Calculated properties

[r²SCAN+D3(BJ)] C10H6S2 in P-1, triclinic, at 2 GPa: length of lattice vector a = 5.559 Å, b = 7.128 Å, lattice parameter c = 9.276 Å, mass density = 1.766 g/cm3, mean NN distance = 1.219 Å, shortest bond length from H to its first coordination sphere = 1.075 Å
[r2SCAN meta-GGA] Cr1 Hf2 N4 Ti1 in Cmmm, orthorhombic (remark: doubtful): length of lattice vector a = 6.208 Å, b = 8.750 Å, lattice parameter c = 3.119 Å, mass density = 10.05 g/cm3, mean NN distance = 2.174 Å
[HSE06+D3] Se2 Si1 in Ibam, orthorhombic, at 4 GPa: length of lattice vector a = 5.592 Å, b = 8.916 Å, lattice parameter c = 5.709 Å, mass density = 4.340 g/cm3, mean NN distance = 2.258 Å, shortest bond length from Si to its first coordination sphere = 2.258 Å [expt.: Se2 Si1 (Ibam): a = 6.003 Å (quoted from Pearson's Handbook, on the paper's own axes); Se2 Si1 (Ibam) at ambient pressure: density 3.65 g/cm³]
[DFT (PBEsol)] Co2 Fe5 in C2/m, monoclinic, +3% uniaxial strain along [010]: length of lattice vector a = 8.764 Å, b = 2.883 Å, lattice parameter c = 6.209 Å, mass density = 8.495 g/cm3, mean NN distance = 2.427 Å, shortest bond length from Fe to its first coordination sphere = 2.427 Å
[r2SCAN meta-GGA] Al3 Co1 in P63/mmc, hexagonal, +2.25% uniaxial strain along [0001]: length of lattice vector a = 4.106 Å, lattice parameter c = 7.670 Å, mass density = 4.148 g/cm3, mean NN distance = 2.444 Å, shortest bond length from Al to its first coordination sphere = 2.371 Å, distance from Al to its farthest first-shell neighbor = 2.712 Å
[HSE06 hybrid DFT] Cd3 S2 Te1 in Cm, monoclinic, +3% biaxial strain in the (001) plane: length of lattice vector a = 7.705 Å, b = 13.36 Å, lattice parameter c = 7.357 Å, mass density = 4.950 g/cm3, mean NN distance = 2.621 Å, shortest bond length from S to its first coordination sphere = 2.557 Å
[HSE06+D3] C16H10HgN4S4 in C2, monoclinic, -0.8% biaxial strain in the (001) plane: length of lattice vector a = 23.04 Å, b = 5.039 Å, lattice parameter c = 8.105 Å, mass density = 2.187 g/cm3, mean NN distance = 1.258 Å, shortest bond length from S to its first coordination sphere = 1.631 Å [expt.: C16H10HgN4S4 (C2): a = 23.066, b = 5.003, c = 8.022 Å (single crystal, 105 K, single-crystal diffraction, on the paper's own axes)]
[r2SCAN meta-GGA] Ca1 Pd1 Sn2 in Cmcm, orthorhombic: length of lattice vector a = 4.447 Å, b = 11.20 Å, lattice parameter c = 7.487 Å, mass density = 6.842 g/cm3, mean NN distance = 2.853 Å, shortest bond length from Ca to its first coordination sphere = 3.057 Å [expt.: a = 4.427, b = 11.138, c = 7.456 Å (X-ray diffraction, on the paper's own axes)]
[r2SCAN meta-GGA] Si5S6 in C2/m, -0.8% uniaxial strain along [100]: length of lattice vector a = 6.182 Å, b = 10.75 Å, lattice parameter c = 6.257 Å, mass density = 2.800 g/cm3, mean NN distance = 2.350 Å, shortest bond length from Si to its first coordination sphere = 2.334 Å
[r2SCAN meta-GGA] Ag1 Cu1 F8 Ti1 in P3m1, trigonal, at 4 GPa: length of lattice vector a = 6.276 Å, lattice parameter c = 3.991 Å, mass density = 4.528 g/cm3, mean NN distance = 1.909 Å, shortest bond length from F to its first coordination sphere = 1.851 Å, distance from F to its farthest first-shell neighbor = 1.999 Å
[r²SCAN+D3(BJ)] Pd1 Se1 Te1 in P-3m1, trigonal: length of lattice vector a = 3.913 Å, lattice parameter c = 19.87 Å, mass density = 7.891 g/cm3, mean NN distance = 2.613 Å
[HSE06 hybrid DFT] cubic SrSnO3: length of lattice vector a = 4.060 Å, mass density = 6.311 g/cm3, mean NN distance = 2.198 Å, shortest bond length from Sr to its first coordination sphere = 2.871 Å, distance from Sr to its farthest first-shell neighbor = 2.871 Å [expt.: SrSnO3 (perovskite, Pnma): density 6.434 g/cm³ (from unit-cell volume)]